Calculations on Ti2V3CrB2C4 (space group #38) with DFT (r2SCAN) yield a formation energy of -0.71 eV per atom.

Calculations on RbSc4Zr3N8 (space group #12) with DFT (r2SCAN) yield a formation energy of -1.91 eV per atom.

With r²SCAN+rVV10, we obtain for KCa11Sb6 (space group #129) a formation energy of -1.02 eV per atom.

Calculations on Cs8Li5Cu3Te8 (space group #16) with HSE06+D3 yield a formation energy of -1.04 eV per atom.

With r²SCAN+U+rVV10, we obtain for CuReO4 (space group P-1) a formation energy of -1.47 eV per atom.

Calculations on Y3Au7Sn3 (space group #176) with DFT (r2SCAN) yield a formation energy of -0.70 eV per atom.

With r²SCAN0, we obtain for Cs15NaCa16I16Br32 (space group Fmm2) a formation energy of -2.19 eV per atom.

With DFT (r2SCAN), we obtain for NaBa2Ca2B3N6 (space group #12) a formation energy of -1.23 eV per atom.

With hybrid DFT (HSE06), we obtain for CsTiO(OH)3 (space group #166) a formation energy of -1.90 eV per atom.

With DFT (r2SCAN), we obtain for MnTa35N18 (space group #8) a formation energy of -1.01 eV per atom.

Calculations on NaHf4Ta5C8Sb2 (space group #166) with DFT (r2SCAN) yield a formation energy of -0.76 eV per atom.

Calculations on SrSc2O4 (space group #227) with DFT (r2SCAN) yield a formation energy of -3.58 eV per atom.

Calculations on CdGa15As15Po (space group #8) with r²SCANh yield a formation energy of -0.42 eV per atom.

With DFT (r2SCAN), we obtain for FeCo2NiPt2 (space group #65) a formation energy of -0.17 eV per atom.

Calculations on BaZnSi (space group #194) with DFT (r2SCAN) yield a formation energy of -0.47 eV per atom.

Calculations on CsRbGa2O(BO3)2 (space group C2221) with DFT (r2SCAN) yield a formation energy of -2.29 eV per atom.

Calculations on SrCaNi (space group #63) with BEEF-vdW yield a formation energy of -0.11 eV per atom.

Calculations on Y4Ir3 (space group I-43d) with DFT (r2SCAN) yield a formation energy of -0.78 eV per atom.

Calculations on La24AcAs23 (space group #97) with r²SCAN+rVV10 yield a formation energy of -1.47 eV per atom.

Calculations on Be4GeSi2BC3N (space group #160) with DFT (r2SCAN) yield a formation energy of -0.27 eV per atom.

With revTPSS, we obtain for AlB2-type VB2 a formation energy of -0.81 eV per atom. As measured, it has a formation enthalpy of -212.1 kJ/mol (298 K, solute-solvent drop calorimetry).

Calculations on CaPd3O4 (space group Cmmm) with r²SCANh yield a formation energy of -1.28 eV per atom.

With DFT (r2SCAN), we obtain for Si5O(AsO4)6 (space group #148) a formation energy of -1.93 eV per atom.

Calculations on Nb7N9 (space group P3121) with DFT (r2SCAN) yield a formation energy of -1.23 eV per atom.